{"formula": "CuYBaSe3", "sg": "Cmcm, No. 63", "case": "-2% (001) biaxial strain", "xc": "DD-r2SCANH+SOC", "calculated smallest direct gap [eV]": 2.260}
{"formula": "LaCuSrSe3", "sg": "P21/m, No. 11", "xc": "PBEsol+U", "calculated smallest direct gap [eV]": 0.939}
{"formula": "stibnite diantimony trisulfide", "sg": "Pnma, No. 62", "case": "+4.5% (001) biaxial strain", "xc": "TASK", "calculated smallest direct gap [eV]": 1.728, "measured": "unstrained Sb2S3 (Pnma): smallest direct gap 1.72 eV (single crystal, direct, optical absorption)"}
{"formula": "2H delafossite silver aluminium oxide", "case": "+1.5% (11-20) biaxial strain", "xc": "hybrid DFT (HSE06)", "calculated smallest direct gap [eV]": 3.789}
{"formula": "Ca2HgZnSe4", "sg": "R3m", "case": "on the lattice of Ca2HgZnS4", "xc": "DFT (r2SCAN)", "calculated smallest direct gap [eV]": 1.290}
{"formula": "titanium disulphide", "sg": "C2/m, No. 12", "case": "using the ZrS2 cell parameters", "xc": "GW (G0W0@r2SCAN)", "calculated smallest direct gap [eV]": 1.211}
{"formula": "Al2CdGeN4", "sg": "I-42m, No. 121", "case": "using the ZnAl2GeN4 cell parameters", "xc": "N12", "calculated smallest direct gap [eV]": 2.785}
{"formula": "CuAu-ordered copper aluminum selenide", "xc": "hybrid DFT (HSE06)", "calculated smallest direct gap [eV]": 1.929, "measured": "CuAlSe2 (I-42d): band gap 2.67 eV (direct)"}
{"formula": "Cs4H4TeS3", "sg": "Cm, No. 8", "xc": "DFT (LDA)", "calculated smallest direct gap [eV]": 1.070}
{"formula": "cubic trisodium antimonide", "sg": "Fm-3m, No. 225", "case": "+2.25% (001) biaxial strain", "xc": "hybrid DFT (HSE06)", "calculated smallest direct gap [eV]": 1.039, "measured": "Na3Sb (hexagonal, P63/mmc): band gap 1.1 eV (n-type photocathode)"}
{"formula": "Rb2SF4Cl2", "sg": "I4/mmm, No. 139", "case": "using the Cs2SF4Cl2 cell parameters", "xc": "mBEEF", "calculated smallest direct gap [eV]": 2.290}
{"formula": "ScYCS", "sg": "P-6m2, No. 187", "xc": "HISS", "remark": "doubtful", "calculated smallest direct gap [eV]": 1.558}
{"formula": "AgZnPO4", "sg": "I-4", "xc": "DFT (PBEsol)", "calculated smallest direct gap [eV]": 2.229}
{"formula": "Bi2SrO4", "sg": "R-3m, No. 166", "case": "under uniaxial strain of +3% in the [11-20] direction", "xc": "HSE06+D3(BJ)", "calculated smallest direct gap [eV]": 3.558}
{"formula": "defect chalcopyrite CdGa2S4", "sg": "I-4", "xc": "GLLB-SC", "calculated smallest direct gap [eV]": 3.817, "measured": "smallest direct gap 3.25 eV (thiogallate, 300 K, forbidden transition, optical)"}
{"formula": "Bi3S3O2", "sg": "I4/mmm, No. 139", "case": "under uniaxial strain of +1.5% in the [100] direction", "xc": "HISS", "calculated smallest direct gap [eV]": 0.977}
{"formula": "Hf3Ca2O8", "sg": "C2/m, No. 12", "case": "[100], [010] shear strain component = +1.5%", "xc": "DFT (LDA)", "calculated smallest direct gap [eV]": 4.224}
{"formula": "SnHgCuNaSe4", "sg": "I-4, No. 82", "xc": "hybrid DFT (HSE06)", "calculated smallest direct gap [eV]": 0.992}
{"formula": "GaIn2Y2N5", "sg": "R-3m, No. 166", "case": "-0.75% (10-10) biaxial strain", "xc": "r2SCANh", "calculated smallest direct gap [eV]": 2.528, "energy relative to the unstrained cell [meV/atom]": 1.331, "mean in-plane stress, positive in tension [GPa]": -2.324}
{"formula": "SnPb3Se4", "sg": "R-3m, No. 166", "xc": "mBJ", "calculated smallest direct gap [eV]": 0.656}
{"formula": "Pt3HfS3Se5", "sg": "Pm, No. 6", "xc": "vdW-DF3-opt1", "calculated smallest direct gap [eV]": 0.505}
{"formula": "HgCd7Te8", "sg": "P3m1, No. 156", "xc": "DD-PBE0", "calculated smallest direct gap [eV]": 1.024}
{"formula": "half-Heusler PbAuSc", "xc": "hybrid DFT (HSE06)", "calculated smallest direct gap [eV]": 0.537}
{"formula": "Mg3RbCs2H9", "sg": "R-3m, No. 166", "case": "under uniaxial strain of -3% in the [11-20] direction", "xc": "rev-vdW-DF2", "calculated smallest direct gap [eV]": 3.472}
{"formula": "lanthanum sesquioxide", "sg": "P-3m1, No. 164", "case": "at a pressure of 8 GPa", "xc": "QSGW", "calculated smallest direct gap [eV]": 6.435, "measured": "La2O3 (C-form, Ia-3): optical gap 5.6 eV (film, onset of strong absorption, UV absorption edge)"}
{"formula": "indium orthovanadate-V", "case": "-0.75% (100) biaxial strain", "xc": "HSE12s", "calculated smallest direct gap [eV]": 3.382}
{"formula": "Ge2AlTaO6", "sg": "Pmm2, No. 25", "xc": "DFT (LDA)", "calculated smallest direct gap [eV]": 2.295}
{"formula": "Al2GaBN4", "sg": "I-42m, No. 121", "case": "-3% (001) biaxial strain", "xc": "vdW-DF2", "calculated smallest direct gap [eV]": 3.641}
{"formula": "Sn3In3Sr2BaH3", "sg": "R3, No. 146", "xc": "rev-vdW-DF2", "calculated smallest direct gap [eV]": 0.436}
{"formula": "Pb2SSe", "sg": "R-3m", "xc": "TASK", "calculated smallest direct gap [eV]": 1.393, "measured": "PbS0.5Se0.5 (alloy, Fm-3m): band gap 0.33 eV (300 K)"}
{"formula": "Li2Ga2SeTe3", "sg": "C2", "xc": "hybrid DFT (HSE06)", "calculated smallest direct gap [eV]": 2.629}
{"formula": "α-tungstia", "sg": "P4/ncc, No. 130", "case": "under uniaxial strain of +1.5% in the [110] direction", "xc": "DSH", "calculated smallest direct gap [eV]": 2.680, "measured": "unstrained WO3 (P21/c): smallest direct gap 3.5 eV (direct optical gap, photoelectrochemical)"}